Simulation summary

With GGA-PBEsol, we obtain for trigonal GeScSb3S7 in P3m1, trigonal (under uniaxial strain of -2% in the [0001] direction) a calculated smallest direct gap of 0.530 eV. Calculations on wurtzite CdSe in P63mc (-1.5% uniaxial strain along [0001]) with GGA-PBEsol yield a calculated smallest direct gap of 0.567 eV. When unstrained CdSe (P63mc) is measured, the band gap is 1.7 eV (300 K). Calculations on orthorhombic ordered Ba0.5Sr0.5TiO3 in Amm2, orthorhombic (under uniaxial strain of -1% in the [100] direction) with rev-vdW-DF2 yield a calculated smallest direct gap of 2.417 eV. In experiments on Ba0.5Sr0.5TiO3 (alloy, Pm-3m), the smallest direct gap is 3.96 eV (film, optical transmittance). Calculations on monoclinic ordered PbS0.5Te0.25Se0.25 in Pm, monoclinic with HSE06 hybrid DFT yield a calculated smallest direct gap of 0.803 eV. With HSE06 hybrid DFT, we obtain for trigonal Al3PAs2 in P3m1, trigonal ((0001) plane strained biaxially by -1.2%) a calculated smallest direct gap of 3.115 eV. Calculations on chalcopyrite CuAlSe2 in I-42d with B3LYP yield a calculated smallest direct gap of 2.441 eV. In experiments on it, the band gap is 2.61 eV (diffuse reflectance). With HSE06@PBE, we obtain for monoclinic ordered CdS0.25Se0.5Te0.25 in Cm, monoclinic a calculated smallest direct gap of 1.102 eV. Calculations on tetragonal ordered Hf0.5Ti0.5O2 in I-4m2, tetragonal with RPBE+U yield a calculated smallest direct gap of 3.172 eV. Calculations on orthorhombic ordered In0.5Al0.5As0.5P0.5 in Pmm2, orthorhombic (+2% strain along the [100] axis, no transverse cell relaxation) with PBE0@PBE yield a calculated smallest direct gap of 2.183 eV. Calculations on anatase TiO2 in I41/amd, tetragonal ((001) plane strained biaxially by -1%) with DFT-LDA yield a calculated smallest direct gap of 2.436 eV. When unstrained TiO2 (anatase, I41/amd) is measured, the smallest direct gap is 3.98 eV (experiment quoted from earlier work). Calculations on rhombohedral ordered Na0.5Li0.5NbO3 in R3, rhombohedral (external pressure of 2 GPa) with GGA-PBEsol yield a calculated smallest direct gap of 3.183 eV. Calculations on trigonal Nb2SnO6 in P-3m1, trigonal (external pressure of 6 GPa) with PBE0@PBE yield a calculated smallest direct gap of 2.837 eV. Calculations on rhombohedral ordered In0.5Ga1.5O3 in R3, rhombohedral (under uniaxial strain of +1.2% in the [0001] direction) with GGA-PBE yield a calculated smallest direct gap of 1.949 eV. Measurements on In0.5Ga1.5O3 (alloy, monoclinic beta-Ga2O3 type (dominant), C2/m) find a band gap of 4.55 eV (film). With HSE06@PBE, we obtain for orthorhombic CsPbIClBr in Pmmm, orthorhombic (applied [010]–[100] shear of +4.5%) a calculated smallest direct gap of 1.907 eV. With GW (G₀W₀@PBE), we obtain for CsKCl2 in R-3m (at 2 GPa) a calculated smallest direct gap of 7.893 eV. With GGA-PBEsol, we obtain for trigonal InGa5N6 in P31m, trigonal ((10-10) plane strained biaxially by +2%) a calculated smallest direct gap of 1.064 eV. Calculations on orthorhombic Ba2OI2 in Cmmm, orthorhombic (under uniaxial strain of +2% in the [010] direction) with GLLB-SC yield a calculated smallest direct gap of 4.978 eV. With GFN1-xTB (tight binding), we obtain for hexagonal ZrS2 in P63/mmc, hexagonal (remark: doubtful: it relaxed to a cell whose proportions differ from the given one's by over 8%) a calculated smallest direct gap of 0.428 eV. With GGA-PBE, we obtain for trigonal ordered Cd0.5Zn0.5S0.5Se0.5 in P3m1, trigonal (applied [0001]–[11-20] shear of +3.38%) a calculated smallest direct gap of 0.565 eV. Experiment gives Cd0.5Zn0.5S0.5Se0.5 (wurtzite, P63mc) a band gap of 2.43 eV (film, 300 K, optical transmission). With LAK, we obtain for monoclinic ordered Mg0.5Zn0.5SiN2 in P21, monoclinic a calculated smallest direct gap of 4.977 eV. With GGA-PBEsol, we obtain for orthorhombic K2GeAs2 in Ibam, orthorhombic ((001) plane strained biaxially by +2%) a calculated smallest direct gap of 0.893 eV. Calculations on w-BN ((11-20) plane strained biaxially by -1.6%) with GLLB-SC yield a calculated smallest direct gap of 10.80 eV. In the lab, BN (hexagonal layered, P63/mmc) shows a smallest direct gap of 6.36 eV (film, 300 K, photocurrent excitation spectroscopy). Calculations on trigonal Cd5ZnO6 in P-3m1, trigonal (external pressure of 20 GPa) with r²SCAN+D4 yield a calculated smallest direct gap of 0.432 eV. With PBEsol+D3(BJ), we obtain for rhombohedral Cs6OBr4 in R-3c, rhombohedral ((0001) plane strained biaxially by +1.6%) a calculated smallest direct gap of 1.778 eV. Calculations on orthorhombic ordered Mg0.25Zn0.75O in Pmm2, orthorhombic with WC yield a calculated smallest direct gap of 1.156 eV. Experiment gives Mg0.25Zn0.75O (alloy, wurtzite, P63mc) a band gap of 3.8 eV (film, 300 K, optical absorption). Calculations on a sheet of SnPt2S6 with GGA-PBEsol yield a calculated smallest direct gap of 1.823 eV. Calculations on hexagonal SnClF in P63/mmc, hexagonal with HSE06 hybrid DFT yield a calculated smallest direct gap of 3.135 eV. Calculations on ilmenite-type LiTaO3 in R-3, rhombohedral with r2SCAN meta-GGA yield a calculated smallest direct gap of 4.894 eV. When LiTaO3 (R3c) is measured, the smallest direct gap is 4.9 eV (298 K). Calculations on monoclinic Ge2Sc2Te5 in Cm, monoclinic with GGA-PBEsol yield a calculated smallest direct gap of 1.047 eV. Calculations on Ge5SiN8 in R-3m (+1% biaxial strain in the (0001) plane) with PBE+D3(BJ) yield a calculated smallest direct gap of 2.214 eV. Calculations on cubic BaZrO3 in Pm-3m, cubic (+2.4% strain along the [111] axis, no transverse cell relaxation) with GGA-PBEsol yield a calculated smallest direct gap of 3.208 eV. Experiment gives unstrained BaZrO3 (cubic perovskite, Pm-3m) a smallest direct gap of 4.86 eV (UV-visible transmittance). With HSE06 hybrid DFT, we obtain for antifluorite Mg2C a calculated smallest direct gap of 2.321 eV.